Q: What does LDA give for the Zn-Pb compound Zn2Pb [Fm-3m]?
A: The volume per atom is 21.9 Å³ per atom.

Task: estimate the SevenNet-0 (machine-learned potential) result for Zn2SSe [P3m1] (+1.6% biaxial strain in the (0001) plane) (remark: without LO-TO splitting).
Answer: highest optical phonon frequency at Γ 257 cm-1

Task: estimate the PBE result for ordered Zr0.75Hf0.25 [Pm-3m] (remark: doubtful: it includes the strain energy of another functional's geometry).
Answer: formation enthalpy 0.06 eV per atom

Q: What does MEAM (force field) give for hcp Y [P63/mmc] (+0.75% biaxial strain in the (11-20) plane)?
A: The elastic strain energy is 0.956 meV atom⁻¹ and the mean in-plane stress σ∥ (positive = tensile) is 0.611 GPa.

Q: What does RPBE give for the Ag-Cu-Al compound AgCu2Al [P-3m1]?
A: The density of electronic states g(E) within roughly 0.2 eV on either side of the Fermi level is 0.284 states/eV per atom and the average Fermi velocity is 8.114 10⁵ m/s.

Task: estimate the PBEsol result for rock-salt cesium fluoride [Fm-3m].
Answer: ρ 4.771 g/cm3, mean nearest-neighbour distance 2.979 Å, lattice parameter along the a axis 5.958 Å and average F-site bond length (6 nearest neighbors) 2.979 Å
In experiments on it, the density is 4.64 g/cm³ (single crystal) and a = 6.01 Å (cF8).

Q: What does PBEsol give for scheelite hafnium germanate?
A: The ρ is 8.550 g/cm3, the mean nearest-neighbour distance is 1.836 Å, the lattice parameter along the a axis is 4.843 Å and the average Hf-site bond length (8 nearest neighbors) is 2.176 Å.
In the lab, it shows a = 4.849 Å (scheelite, X-ray diffraction).

Q: What does PBEsol give for 1T-palladium ditelluride (ε_biax = +1.6% in the (0001) plane, all other strains zero)?
A: The density of electronic states g(E) within roughly 0.2 eV on either side of the Fermi level is 0.467 states/eV per atom, the average Fermi velocity is 6.747 10⁵ m/s, the Drude plasma energy ħω_p averaged over directions is 5.562 eV, the Drude plasma frequency for light polarized in the basal plane is 5.792 eV, the ħω_p,c is 5.069 eV and the direction-averaged ρλ is 13.06 10⁻¹⁶ Ω m².
Experimentally, PdTe2 (P-3m1) has a plasma energy of 4.5 eV (roughly, in the basal plane, at a low temperature, from the optical conductivity's spectral weight, on a single crystal).

Task: estimate the PBEsol result for Sc3PbSe4 [Pm-3m].
Answer: bulk elastic modulus 77 GPa

Task: estimate the PET-OMAD-S (machine-learned potential) result for strontium silver phosphide (SrAgP) [P63/mmc] (remark: without LO-TO splitting).
Answer: highest optical phonon frequency at Γ 253 cm-1

Task: estimate the revPBE result for Au2CuIn [P-6m2].
Answer: density of electronic states g(E) within roughly 0.2 eV on either side of the Fermi level 0.286 states/eV per atom

Task: estimate the PBE+D3 result for zinc-blende aluminum arsenide (under uniaxial strain of -0.8% in the [001] direction).
Answer: wavenumber of the lowest-lying optical phonon at the Brillouin zone centre (negative if imaginary) 351.6 cm-1